Compound  Symmetry  Case  Functional  Average volume per atom [Å³/atom]  experimental value
orthorhombic BH4Li  -  -  DFT (r2SCAN)  8.6  -
orthorhombic N5TaY2Zn2  Cmc21  spin-restricted  DFT (r2SCAN)  13.5  -
monoclinic AgBi2Cs4Na  C2/m  -  DFT (r2SCAN)  47.0  -
RuAu3P3  Pmn21  -  r²SCAN+rVV10  16.4  -
BiPO4  C2/c  -  DFT (r2SCAN)  10.1  BiPO4 (P21/m): volume = 13.44 Å³/atom (diffraction)
rhombohedral As2MgSn2  R-3m  spin-restricted  r²SCAN+rVV10  23.7  -
monoclinic N2O4  P21/c  -  rev-vdW-DF2  13.3  volume = 13.54 Å³/atom (228 K, diffraction)
(ClOF3)(ClF3)  P212121  -  r²SCAN+rVV10  15.0  -
cubic N4WZr2  Fd-3m  -  DFT (r2SCAN)  12.8  -
monoclinic BS5SrW  Pc  -  DFT (r2SCAN)  22.4  -
Ba2TeSe  R-3m  -  r²SCAN+rVV10  39.5  -
orthorhombic Ge3SrW5  Cmcm  -  DFT (r2SCAN)  18.2  -
monoclinic CuO5SbZr  Cc  -  r²SCAN+rVV10  12.1  -
Zn3BN3  P63/mmc  -  DFT (r2SCAN)  11.6  -
monoclinic Mg3O5Ru  C2/m  -  DFT (r2SCAN)  10.4  -
tetragonal P2SrTa2  I4/mmm  -  DFT (r2SCAN)  20.6  -